{"formula": "trigonal ordered InSe₀.₅S₀.₅", "sg": "P3m1, trigonal", "case": "2D sheet, 4-layer", "xc": "PBE+D3(BJ)", "average nearest-neighbor distance [Å]": 2.593, "out-of-plane distance between the outermost atoms [Å]": 29.65, "average interlayer distance d [Å]": 8.095}
{"formula": "tetragonal Cu₂NbTi (110)", "sg": "P4mm, tetragonal", "case": "6.6 Å thick", "xc": "r2SCAN meta-GGA", "work function φ [eV]": 4.39}
{"formula": "Sc6AlInN8", "sg": "Pmm2", "xc": "PET-OMAD-S (machine-learned potential)", "mean atomic volume [A^3/atom]": 11.0}
{"formula": "orthorhombic WSSe", "sg": "Imm2, orthorhombic", "case": "2D sheet, 2-layer", "xc": "PBE+D3(BJ)", "energy of cleavage [J/m2]": 0.58}
{"formula": "Janus SnSSe", "sg": "P3m1", "case": "sheet, 2 layers", "xc": "DFT-LDA", "remark": "doubtful", "electron affinity (EA) [eV]": 6.12}
{"formula": "cubic TaScSrBaO₆", "sg": "F4̄3m, cubic", "xc": "HSE06 hybrid DFT", "remark": "doubtful: it includes the strain energy of another functional's geometry", "Ba₂ScTaO₆–Sr₂ScTaO₆ mixing energy (Fm3̄m endmembers as reference) [meV/atom]": 4.950}
{"formula": "orthorhombic AlGaNP", "sg": "Pmm2, orthorhombic", "case": "neutral P vacancy defect (Vac_P), biaxial ε∥ = -0.5% on (001) ≡ {001}_tet, 32 atoms/cell", "xc": "GGA-PBE", "remark": "doubtful", "DOS within ~0.4 eV of EF [states/eV per atom]": 0.149}
{"formula": "tetragonal AgAlTe₂ (silver aluminum telluride)", "sg": "I4̄2d, tetragonal", "xc": "PET-OMAD-S (machine-learned potential)", "mean atomic volume [A^3/atom]": 30.0, "expt.": "volume 29.31 Å³/atom (diffraction)"}
{"formula": "vacancy-ordered double perovskite Rb2TeBr6", "sg": "Fm-3m", "case": "neutral Br vacancy, 36-atom cell, from the pure elements", "xc": "r2SCAN meta-GGA", "ΔEf [eV]": 1.66}
{"formula": "NiHf", "case": "(010)-oriented film, thickness of about 15 Å, with substitution of the outermost Hf by Ti", "xc": "GGA-PBEsol", "work function φ [eV]": 4.12}
{"formula": "trigonal VBiC₂", "sg": "P3m1, trigonal", "case": "substitutional Zr on the vanadium site (Zr_V) (5-fold site), dopant: Zr, 25%", "xc": "PBE+rVV10L", "DOS within ~0.4 eV of EF [states/eV per atom]": 0.401, "total spin moment ms of the cell [μ_B]": 0.000, "max. atomic spin moment ms [μ_B]": 0.000}
{"formula": "rhombohedral AlCuSSe", "sg": "R3m, rhombohedral", "case": "substitutional Pt on the Cu site (Pt_Cu), dopant: Pt, 25%", "xc": "r2SCAN meta-GGA", "cell parameter a [Å]": 3.840, "cell length c [Å]": 19.31, "doped-site bond distance d_avg, averaged over the 3 nearest neighbours [Å]": 2.350, "ΔV/V (per-atom volumes) [%]": 1.834}
{"formula": "Al2PAs", "sg": "R3m", "case": "neutral Al-on-As antisite, under +1.2% of biaxial strain in the (0001) plane ({111} on the underlying cubic axes), 28-atom cell, from the pure elements", "xc": "revPBE", "remark": "doubtful: it includes the strain energy of another functional's geometry", "ΔEf [eV]": 4.00}
{"formula": "3R-molybdenum disulphide", "sg": "R3m, rhombohedral", "case": "2D sheet, 2-layer", "xc": "HSE06@PBE", "remark": "doubtful", "electron affinity (EA) [eV]": 3.93, "expt.": "MoS2 (P63/mmc): electron affinity 4 eV"}
{"formula": "TaC", "sg": "P63/mmc", "case": "(11-20) surface, 3.7 Å film", "xc": "PET-MAD-S 1.6 (machine-learned potential)", "E_surf [J/m2]": 2.48, "expt.": "TaC (phase not stated): mean surface energy 1.29 J/m² (1373 K)"}
{"formula": "tetragonal MgAs₂O₆ (100)", "sg": "P4₂/mnm, tetragonal", "case": "8.9 Å thick", "xc": "HSE06@PBE", "calculated Eg (direct) [eV]": 3.445}